Bi<sub>4</sub>Mg<sub>7</sub>Te (space group R-3m, #166)
functional: DFT-HSE06
calculated E<sub>gap</sub>: 0.38 eV

ClMoN (space group Pmmn, #59)
functional: r2SCAN+D4
formation enthalpy: -0.76 eV/atom

CsF<sub>5</sub>H<sub>4</sub> (space group Fdd2, #43)
functional: an optimally tuned hybrid with spin-orbit coupling
calculated E<sub>gap</sub>: 13.49 eV

Hf2TcCu (space group Fm-3m)
functional: DFT-r2SCAN
formation enthalpy: -0.36 eV/atom

Br<sub>6</sub>KV<sub>2</sub> (space group R3, #146)
functional: r2SCAN+U
formation enthalpy: -1.19 eV/atom

Ba(BF<sub>4</sub>)<sub>2</sub> (barium tetrafluoroborate) (space group P422, #89)
functional: DFT-r2SCAN
high-frequency dielectric constant ε<sub>∞</sub> (r2SCAN): 1.83

Fe<sub>6</sub>N (space group C2/m, #12)
functional: DFT-r2SCAN
magnetization M: 2.30 μB/atom

Sr2NiPoO6 (space group Fm-3m)
functional: r2SCAN+U
maximum local magnetic moment: 1.61 μB
J<sub>s</sub>: 0.00 T
E(lowest non-FM order) − E(FM): -100.4 meV per magnetic atom

AsSiTi (space group I4/mmm, #139)
functional: r2SCAN+rVV10
formation enthalpy: -0.61 eV/atom

F<sub>11</sub>Fe<sub>2</sub>Rb<sub>7</sub> (space group C2/m, #12)
functional: r2SCAN+U
magnetization M: 0.00 μB/atom

Bi<sub>2</sub>PbS<sub>4</sub> (space group R-3m, #166)
functional: r2SCAN+rVV10
V/N: 26.1 A^3/atom
lab value: Bi2PbS4 (Pnma): volume = 25.19 Å³/atom (diffraction)

Ge<sub>2</sub>S<sub>3</sub>Se (space group C2, #5)
functional: DFT-HSE06
calculated E<sub>gap</sub>: 3.28 eV